[r²SCAN+U] triclinic PbNi3O6 [P-1]: net magnetic moment = 0.00 μB/atom
[r²SCAN] tetragonal KCeSe4 [P4/nbm]: net magnetic moment = 0.17 μB/atom
[PBE] orthorhombic Li2Al3B10 [Cmmm]: net magnetic moment = 0.00 μB/atom
[r²SCAN+rVV10] tetragonal FeClF2 [P4212]: net magnetic moment = 0.00 μB/atom
[r²SCAN] hexagonal AgCrSe2 [P63mc]: net magnetic moment = 0.00 μB/atom; vs lab value: AgCrSe2 (hexagonal delafossite-type, polar R3m): saturation moment per atom = 0.7 μB (single crystal, in a saturating field, pulsed-field magnetization)
[PBE] monoclinic ReGa2Ge [P21/c]: net magnetic moment = 0.00 μB/atom
[r²SCAN] cubic YRu2 [Fd-3m]: net magnetic moment = 0.11 μB/atom
[r²SCAN] cubic NbCo2Be [Fm-3m]: net magnetic moment = 0.00 μB/atom
[HSE06] orthorhombic LuCuS2 [Pnma]: net magnetic moment = 0.00 μB/atom
[r²SCAN+rVV10] tetragonal PtSe [P42/mmc]: net magnetic moment = 0.00 μB/atom
[r²SCAN] orthorhombic RbGeBr3 [Pna21]: net magnetic moment = 0.00 μB/atom
[r²SCAN] hexagonal BaPt3B2 [P6/mmm]: net magnetic moment = 0.00 μB/atom
[r²SCAN+rVV10] HgSi2O4 [P6/mmm]: net magnetic moment = 0.00 μB/atom
[r²SCAN+rVV10] orthorhombic Ba4CuO5 [Cmcm]: net magnetic moment = 0.00 μB/atom
[PBE0] Cs2GeF6 [Fm-3m]: net magnetic moment = 0.00 μB/atom
[PBE] orthorhombic EuH2 [Pnma]: net magnetic moment = 2.33 μB/atom
[r²SCAN] tetragonal GdSF [P4/nmm]: net magnetic moment = 0.00 μB/atom
[r²SCAN+rVV10] defect chalcopyrite CdGa2Te4: net magnetic moment = 0.00 μB/atom
[r²SCAN] orthorhombic HfOsBe [Pnma]: net magnetic moment = 0.00 μB/atom
[r²SCAN] monoclinic Gd4Ni3Ru3Ga2 [C2/m]: net magnetic moment = 2.33 μB/atom
[LDA] xenotime YPO4 [I41/amd]: net magnetic moment = 0.00 μB/atom
[r²SCAN+rVV10] cubic SrSiN2 [Fd-3m]: net magnetic moment = 0.00 μB/atom
[r²SCAN] orthorhombic La2SnS5 [Pbam]: net magnetic moment = 0.00 μB/atom
[HSE06] rhombohedral Ag2RuTaO6 [R-3]: net magnetic moment = 0.00 μB/atom